Formula & Symmetry & Case & measured & Method & Remark & Result \\
\hline
Sr2Sc2O5 & C2/m & - & - & revM06 & - & calculated smallest direct gap 6.829 eV \\
YBi3O4Se2 & Amm2 & - & - & HSE12s & - & calculated smallest direct gap 2.598 eV \\
ordered Mg0.4Cd0.2Zn0.4Te & Imm2 & - & - & DD-r²SCANH & - & calculated smallest direct gap 2.712 eV \\
ordered LiSe0.75S0.25 & P3m1 & +5.4% shear strain between [0001] and [11-20] & - & MGGAC & - & calculated smallest direct gap 1.396 eV \\
sodium yttrium sulfide & R3m & - & - & DD-RSH-CAM & - & calculated smallest direct gap 4.633 eV \\
ordered Ge0.2Si0.8C & I-4 & - & - & WC & - & calculated smallest direct gap 1.992 eV \\
SnSi2Ge3 & P3m1 & -0.5% biaxial strain in the (0001) plane & - & HSE06 & doubtful & calculated smallest direct gap 0.332 eV \\
SrSiO3 & Pm-3m & - & - & GGA-PBEsol & - & calculated smallest direct gap 3.699 eV \\
Zn4SSe2Te & I-42m & - & - & LDA (VWN) & - & calculated smallest direct gap 1.097 eV \\
BaTl2Se4 & Cccm & - & - & HSE06 & - & calculated smallest direct gap 2.055 eV; hole mass (harmonic mean over directions) 0.695 m_e \\
Sr3S2Se & P-3m1 & on the lattice of Ba3S2Se & - & HSE06 & - & calculated smallest direct gap 3.397 eV \\
SrB2PtO6 & R-3 & at 2 GPa & - & revPBE0 & - & calculated smallest direct gap 5.037 eV \\
ordered Mg0.2Zn0.8S0.6Te0.4 & Imm2 & on the lattice of CdZn4S3Te2 & - & HSE06 & - & calculated smallest direct gap 2.021 eV \\
CdZn3O4 & P-4m2 & +1% uniaxial strain along [001], other dimensions held & CdZn3O4 (alloy, P63mc): band gap = 2.46 eV (film, near-band-edge luminescence) & r²SCANh & - & calculated smallest direct gap 1.475 eV \\
NaSbW2O8 & I-4 & - & - & r²SCAN & - & calculated smallest direct gap 3.035 eV \\
CsCuC2 & P42/mmc & -0.75% uniaxial strain along [110] & - & GGA-PBEsol & - & calculated smallest direct gap 1.572 eV \\
ordered MgAl0.5Ga1.5O4 & R-3m & - & - & HSE06 & - & calculated smallest direct gap 5.381 eV \\
Al4NPAs2 & P-4m2 & - & - & PBE0-1/3 & - & calculated smallest direct gap 2.609 eV \\
gallium orthoniobate & P2/c & - & - & vdW-DF2 & - & calculated smallest direct gap 2.933 eV \\
ordered In0.625Al0.375P & Cm & on the lattice of In5Al3As8 & - & BEEF-vdW & - & calculated smallest direct gap 0.499 eV \\
SrCu2O2 & I41/amd & +1.5% biaxial strain in the (001) plane & SrCu2O2 (I41/amd): optical gap = 3.34 eV (at an unstated temperature, by spectroscopic ellipsometry, on a polycrystal) & HSE06 & - & calculated smallest direct gap 3.324 eV \\
MgAg2SnSe4 & I-42m & - & - & TPSS & - & calculated smallest direct gap 0.240 eV \\
RbO2Cl & C2/c & - & - & HSE06 & - & calculated smallest direct gap 4.742 eV; hole mass (harmonic mean over directions) 4.213 m_e \\
zinc silicon nitride & R3m & -1.5% biaxial strain in the (10-10) plane, other dimensions held & - & HSE06+D3(BJ) & - & calculated smallest direct gap 2.204 eV \\
PtB2O4 & C2/c & - & - & r²SCANh & - & calculated smallest direct gap 0.526 eV \\
ordered Li0.5Rb0.5NaSe & P4mm & - & - & HSE06 & - & calculated smallest direct gap 2.577 eV \\
AsOF & Pna21 & - & - & r²SCAN-L & - & calculated smallest direct gap 4.430 eV \\
Zn3Se2Te & Imm2 & - & - & B3LYP & - & calculated smallest direct gap 2.011 eV; shear modulus (Hill average) 27.05 GPa; Young's modulus (Hill average) 68.83 GPa; Poisson's ratio (Hill average) 0.272; longitudinal speed of sound in a polycrystal 4.117 km/s; transverse speed of sound in a polycrystal 2.304 km/s \\
MgCdSnS3 & P3m1 & -0.5% biaxial strain in the (11-20) plane & - & r²SCAN & - & calculated smallest direct gap 1.528 eV \\
ordered Mg0.75Cd0.25O & Cmmm & - & - & HSE06 & - & calculated smallest direct gap 4.237 eV \\
ordered Mg0.8Hg0.2S0.4Se0.6 & R3m & +3.6% shear strain between [11-20] and [0001] & - & M06-SX & - & calculated smallest direct gap 1.895 eV \\
ScGa2AlN4 & Amm2 & - & - & evGW0@r²SCAN & - & calculated smallest direct gap 4.190 eV \\